DFT results

According to DFT-PBEsol, Pd5Ti3 [P4/mmm, no. 123] ((001) in-plane biaxial strain of +3%) (remark: without LO-TO splitting) has a highest zone-center phonon of 262 cm-1.
According to rVV10, PtTiS2Se2 [P-3m1, no. 164] (at 6 GPa) (remark: without LO-TO splitting) has a highest zone-center phonon of 341 cm-1.
At the DFT-HSE06 level, HgAg2Se4 [I41/a, no. 88] (remark: without LO-TO splitting) shows a highest zone-center phonon of 248 cm-1.
At the DFT-PBEsol level, ZrRuAl [Cmcm] (remark: without LO-TO splitting) shows a highest zone-center phonon of 422 cm-1.
According to PET-MAD-S 1.6 (machine-learned potential), TlLi2I3 [P-4m2, no. 115] (remark: without LO-TO splitting) has a highest zone-center phonon of 345 cm-1.
At the DFT-HSE06 level, rock salt InSe ((001) in-plane biaxial strain of +0.75%) (remark: without LO-TO splitting) shows a highest zone-center phonon of 102 cm-1. Measurements on unstrained InSe (γ (3R), R3m) find a highest zone-centre phonon of 225 cm⁻¹ (single crystal, A1 nonpolar mode, Raman scattering).
At the CAM-B3LYP+SOC level, TiNa2TeO6 [R-3, no. 148] (remark: without LO-TO splitting) shows a highest zone-center phonon of 905 cm-1.
At the DFT-r2SCAN level, NiPtCo4 [P6/mmm, no. 191] (at 3 GPa) (remark: without LO-TO splitting) shows a highest zone-center phonon of 299 cm-1.
At the DFT-r2SCAN level, WC-type ZrS [P-6m2] (remark: without LO-TO splitting) shows a highest zone-center phonon of 322 cm-1.
According to DFT-HSE06, Ca2ZrFeO6 [Fm-3m] (on the lattice of Ba2ZrFeO6) (remark: without LO-TO splitting) has a highest zone-center phonon of 738 cm-1.
At the DFT-PBEsol level, ScSbO4 [C2/m, no. 12] (remark: without LO-TO splitting) shows a highest zone-center phonon of 838 cm-1.
At the DFT-r2SCAN level, CuSbF6 [R-3, no. 148] (remark: without LO-TO splitting) shows a highest zone-center phonon of 540 cm-1.
According to DFT-HSE06, ZnO [P63mc, no. 186] (under biaxial strain of +1% in the (11-20) plane, other dimensions fixed) (remark: without LO-TO splitting) has a highest zone-center phonon of 566 cm-1.
According to EAM (force field), Co5W [P-62m, no. 189] (remark: without LO-TO splitting) has a highest zone-center phonon of 308 cm-1.
At the SevenNet-0+D3(BJ) (machine-learned potential) level, Cd2Zn4SOTe4 [C2] (remark: without LO-TO splitting) shows a highest zone-center phonon of 316 cm-1.
At the DFT-r2SCAN level, Cu2CdGeSe2Te2 [Fmm2] (remark: without LO-TO splitting) shows a highest zone-center phonon of 241 cm-1.
According to SG4, TiCu2As2 [P-3m1, no. 164] (remark: without LO-TO splitting) has a highest zone-center phonon of 241 cm-1.
According to DFT-PBEsol, ScGaN2 [P2/m] (+2.4% biaxial strain in the (100) plane, other dimensions held) (remark: without LO-TO splitting) has a highest zone-center phonon of 657 cm-1.
At the DFT-r2SCAN level, Al4AsSb3 [R3m] (remark: without LO-TO splitting) shows a highest zone-center phonon of 359 cm-1.
At the GFN1-xTB (tight binding) level, Al4NPAs2 [Amm2, no. 38] (remark: without LO-TO splitting) shows a highest zone-center phonon of 469 cm-1.
According to PET-OMAD-S (machine-learned potential), V3TaCN [Imm2, no. 44] (remark: without LO-TO splitting) has a highest zone-center phonon of 788 cm-1.
At the DFT-PBEsol level, CrTaNb [Imma, no. 74] (remark: without LO-TO splitting) shows a highest zone-center phonon of 350 cm-1.
According to PET-OMat-S (machine-learned potential), SnNiLa [P63/mmc, no. 194] (remark: without LO-TO splitting) has a highest zone-center phonon of 189 cm-1.
At the DFT-r2SCAN level, AlGa3PAs3 [Pmm2, no. 25] ((001) in-plane biaxial strain of +1.5%) (remark: without LO-TO splitting) shows a highest zone-center phonon of 408 cm-1.
At the SevenNet-l3i5 (machine-learned potential) level, LaAg2As2 [P-3m1, no. 164] (remark: without LO-TO splitting) shows a highest zone-center phonon of 157 cm-1.
According to DFT-PBEsol, half-Heusler TiCoSb [F-43m] (+0.8% biaxial strain in the (001) plane) (remark: without LO-TO splitting) has a highest zone-center phonon of 262 cm-1. Experimentally, unstrained TiCoSb (half-Heusler, F-43m) has a highest zone-centre phonon of 264 cm⁻¹ (300 K, Raman spectroscopy).
At the DFT-r2SCAN level, CdRb2F2Cl2 [I4/mmm, no. 139] (at 6 GPa) (remark: without LO-TO splitting) shows a highest zone-center phonon of 426 cm-1.
At the DFT-PBEsol level, ordered In0.75Al0.25P [R3m, no. 160] (remark: without LO-TO splitting) shows a highest zone-center phonon of 429 cm-1.
According to DFT-HSE06, Rb2ZnCl4 [I4/mmm] (remark: without LO-TO splitting) has a highest zone-center phonon of 214 cm-1.
According to DFT-PBEsol, AlCu2Ta [P4/mmm, no. 123] (remark: without LO-TO splitting) has a highest zone-center phonon of 295 cm-1.
According to GFN1-xTB (tight binding), TiVCN [R3m, no. 160] (at 2.5 GPa) (remark: without LO-TO splitting) has a highest zone-center phonon of 573 cm-1.
According to DFT-HSE06, Ga3AlS2Se4 [Cm, no. 8] (remark: without LO-TO splitting) has a highest zone-center phonon of 481 cm-1.